trigonal Pb$_2$SnSe$_3$ [P$\bar{3}$m1] by PET-OMAD-S (machine-learned potential) -> elastic stiffness coefficient c$_{44}$ 41.66 GPa, polycrystalline Poisson's ratio ν (Hill average) 0.297, aggregate compressional wave velocity V$_P$ 3.159 km s⁻¹, polycrystalline transverse sound velocity 1.696 km s⁻¹, θ$_D$ from elastic constants 186.3 K
Ba4SSe3 [Cmmm], +1.2% biaxial strain in the (100) plane by PET-OMAD-S+D3(BJ) (machine-learned potential) -> cell volume per atom 33.6 Å^3/atom
zincblende AlN, under uniaxial strain of -1.5% in the [111] direction by G0W0+BSE -> refractive index at λ = 589 nm from the Bethe–Salpeter equation 2.193 [experimental value: unstrained AlN (P63mc): refractive index 2.2]
Ag7AuSn2Sb2 [Fmm2] by GGA-PBEsol -> compression modulus 90 GPa
Hf3TaC4 [Cmmm] by GGA-PBEsol -> E$_{form}$ -0.96 eV atom⁻¹
trigonal Cu$_2$AgSn$_2$ [P$\bar{3}$m1] by r²SCAN -> bulk resistivity at room temperature 13.7 uOhm cm
tetragonal Cu$_3$Ag [I4/mmm] by GGA-PBEsol -> bulk resistivity at room temperature 2.1 uOhm cm
GaTaO4 [F-43m] by WC -> polycrystalline Poisson's ratio ν (Hill average) 0.412, aggregate compressional wave velocity V$_P$ 5.757 km s⁻¹, polycrystalline transverse sound velocity 2.225 km s⁻¹, θ$_D$ from elastic constants 255.7 K
In4Al2NP5 [Pm] by MACE-MPA-0 (machine-learned potential) -> cell volume per atom 22.4 Å^3/atom
tetragonal BaAuAl$_2$Ge [I4mm] by GGA-PBEsol -> bulk resistivity at room temperature 26.1 uOhm cm
MgSc2N [R-3m] by GGA-PBEsol -> lowest q = 0 optical phonon frequency ν$_{opt}$ (minus sign if imaginary) 109.0 cm-1, phonon-limited in-plane resistivity ρ$_{ab}$ at 300 K 24.09 uOhm cm, phonon-limited resistivity along the c axis at 300 K 72.42 uOhm cm, electron-phonon interaction constant lambda 0.271, electronic MFP λ$_e$ (T = 300 K) 6.170 nm
orthorhombic ordered Mg$_{0.2}$Zn$_{0.8}$Se$_{0.2}$Te$_{0.8}$ [Imm2], under uniaxial strain of +2.4% in the [001] direction by PBEsol+U -> calculated band gap 1.26 eV
cubic perovskite SrFeO3 [Pm-3m], +1.5% uniaxial strain along [001] by GGA-PBEsol (remark: without LO-TO splitting) -> maximum zone-center phonon frequency (no LO-TO splitting) 544 cm-1 [experimental value: unstrained SrFeO3 (cubic perovskite, Pm-3m): highest zone-centre phonon 559 cm⁻¹ (300 K, far-infrared ellipsometry)]
Ga3PAs2 [P3m1] by r²SCAN (remark: without LO-TO splitting) -> maximum zone-center phonon frequency (no LO-TO splitting) 361 cm-1
GaAl2P3 [P3m1], -2.4% uniaxial strain along [0001], other dimensions held by DD-r²SCANH -> calculated minimum direct band gap 2.966 eV
cubic CaLaRh$_2$ [Fm$\bar{3}$m] by HSE -> E$_{form}$ -0.62 eV atom⁻¹